HSE06@PBE predicts that Mo2SSe3 (P3m1) has a calculated largest spacing between adjacent energy levels near the Fermi level of 1.150 eV and a calculated E_gap (HOMO-LUMO) of 1.150 eV.
HSEsol gives the (100) surface of MgFeF4 (Cmmm) (6.7 Å film) a largest local spin magnetic moment μ_spin of 3.409 μB.
HSEsol gives a 2D sheet of monoclinic Bi₃SbTe₆ (No. 8) (number of layers: 2) a calculated smallest valence-to-conduction band gap at the same k-point of 0.781 eV.
DFT-PBEsol gives the Na_Li defect in orthorhombic LiC (No. 71) (1 in every 16 substituted) a substitution energy of 0.76 eV.
DFT (r2SCAN) predicts that the (110) surface of Al (Fm-3m) (14.2 Å film) has a work function of 4.15 eV. In the lab, it shows a work function of 4.28 eV (fcc, (110) face).
SCAN predicts that the neutral V_Sb defect (next to 3 Al and 1 Ga) in trigonal Al₂GaSb₃ (No. 156) (24-atom supercell, referenced to the pure elements) (remark: doubtful: it includes the strain energy of another functional's geometry) has a formation energy of 3.68 eV.
DFT-PBE gives the neutral V_Al defect (site 1 of 3) in rhombohedral ordered In₀.₅Al₁.₅O₃ (No. 146) (40-atom supercell, referenced to the pure elements) a formation energy of 11.33 eV.
LAK gives cubic Al₃Rh (No. 221) a density of electronic states g(E) within roughly 0.4 eV on either side of the Fermi level of 0.257 states/eV per atom.
DFT (r2SCAN) predicts that the Sb_Ge defect in tetragonal ordered Sn₀.₂₅Si₀.₂₅Ge₀.₅ (No. 122) (1 in every 16 substituted) has a lattice parameter a of 5.903 Å, a length of lattice vector c of 11.55 Å, an average distance from the dopant site to its 4 nearest neighbors of 2.720 Å and a ΔV/V (per-atom volumes) of 2.184 %.
DFT-PBEsol gives a rhombohedral Ti₂CN(101̄0) slab (No. 166) (5.2 Å thick layer) a density of electronic states g(E) within roughly 0.2 eV on either side of the Fermi level of 0.642 states/eV per atom.
DFT-PBE gives the neutral V_Sn defect in rhombohedral ordered Sn₀.₁₂₅Ge₀.₂₅Si₀.₆₂₅ (No. 160) (32-atom simulation cell) (remark: doubtful: the moment doesn't fit the electron count, so bands are partly filled on this k-mesh) a total magnetization of the cell of 1.04 μB and a largest local spin magnetic moment μ_spin of 0.095 μB.
revPBE predicts that L11 NiCu (R-3m) (remark: doubtful: it includes the strain energy of another functional's geometry) has a formation energy from the elements of 0.06 eV per atom.
DFT-PBE gives the (110) surface of Ti3CoPd2Ge3 (Amm2) (5.3 Å film) a density of electronic states g(E) within roughly 0.2 eV on either side of the Fermi level of 0.767 states/eV per atom.
optB88-vdW gives the neutral Cᵢ defect in hexagonal Cu₄Hf₃Ge₂ (No. 189) (27-atom simulation cell) a density of electronic states g(E) within roughly 0.4 eV on either side of the Fermi level of 0.301 states/eV per atom.
DFT-PBE predicts that orthorhombic La₃Si₂N₃O₄ (No. 71) has a lattice parameter a of 3.637 Å, a b-axis length of 3.725 Å and a length of lattice vector c of 21.35 Å.
MS2 predicts that an orthorhombic CdSbS₂Cl(001) slab (No. 62) (6.4 Å thick layer) has a conduction band minimum below the vacuum level of 4.43 eV.
PET-OMat-S+D3(BJ) (machine-learned potential) gives HfZr2Se6 (R-3) an average volume per atom of 24.3 Å3/atom.
DFT-PBEsol gives the In_Ge defect in antifluorite magnesium germanide (1 in every 8 substituted) a calculated E_gap (HOMO-LUMO) of 0.000 eV.
DFT-PBEsol predicts that the neutral Nᵢ defect in cubic Laves phase Ni₂Sc (24-atom simulation cell) has a displacement d_max of the most displaced host atom of 0.498 Å.
DFT (LDA) gives the (001) surface of HfPdSi (Pnma) (15.0 Å film) (remark: doubtful: it includes the strain energy of another functional's geometry) a specific surface energy of 2.90 J/m².
DFT-PBEsol predicts that orthorhombic TiZr₂N₃ (No. 71) has a density of electronic states g(E) within roughly 0.2 eV on either side of the Fermi level of 0.388 states/eV per atom.
DFT-PBEsol predicts that the neutral V_Zn defect (site 1 of 3) in orthorhombic Zn₂MgO₃ (No. 25) (24-atom simulation cell) has a total magnetization of the cell of 1.989 μB and a largest local spin magnetic moment μ_spin of 0.311 μB.
DFT (r2SCAN) predicts that the neutral V_O defect in a sheet of lead(II) oxide (36-atom simulation cell) has an ionization potential of 3.31 eV.
DFT (LDA) predicts that a monoclinic Au₄MnSc(010) slab (No. 12) (5.4 Å thick layer) has a density of electronic states g(E) within roughly 0.2 eV on either side of the Fermi level of 0.675 states/eV per atom, a spin polarization near E_F of -8.36 % and a largest local spin magnetic moment μ_spin of 4.042 μB.
DFT (r2SCAN) gives the In_Al defect (next to 1 As and 3 P) in rhombohedral ordered AlP₀.₅As₀.₅ (No. 160) (1 in every 14 substituted) a calculated largest spacing between adjacent energy levels near the Fermi level of 1.796 eV and a calculated E_gap (HOMO-LUMO) of 1.796 eV.
DFT (r2SCAN) predicts that tetragonal Ta₂CN (No. 123) has a lattice parameter a of 3.131 Å, a length of lattice vector c of 4.430 Å, a mass per unit volume of 14.83 g/cm³, a mean nearest-neighbor separation of 2.214 Å and an average distance d_avg from Ta to the 6 nearest atoms of 2.214 Å.
DFT-PBEsol gives the neutral V_Sb defect (8-fold site) in tetragonal GaHf₂Sb₃ (No. 115) (24-atom supercell, referenced to the pure elements) a formation energy of 2.40 eV.
DFT (LDA) gives a neutral O interstitial in AlB2-type MgB2 (P6/mmm) (24-atom cell) a density of electronic states g(E) within roughly 0.4 eV on either side of the Fermi level of 0.186 states/eV per atom.
DFT-PBE predicts that the F_O defect (4-fold site) in orthorhombic HInO₂ (No. 31) (1 in every 16 substituted) has a lattice parameter a of 3.374 Å, a b-axis length of 4.690 Å, a length of lattice vector c of 5.423 Å and a ΔV/V (per-atom volumes) of 2.927 %.
DFT (LDA) predicts that a 2D sheet of 3R-tungsten disulfide (No. 160) (number of layers: 4) has a hole effective mass (harmonic mean over directions) of 0.585 m_0.
DFT-PBEsol gives triclinic Zn₄HgCdMg₆O₁₂ (No. 1) a calculated band gap of 1.10 eV.
hybrid DFT (HSE06) gives an α-cristobalite germania(001) slab (9.1 Å thick layer) an ionization potential of 9.34 eV.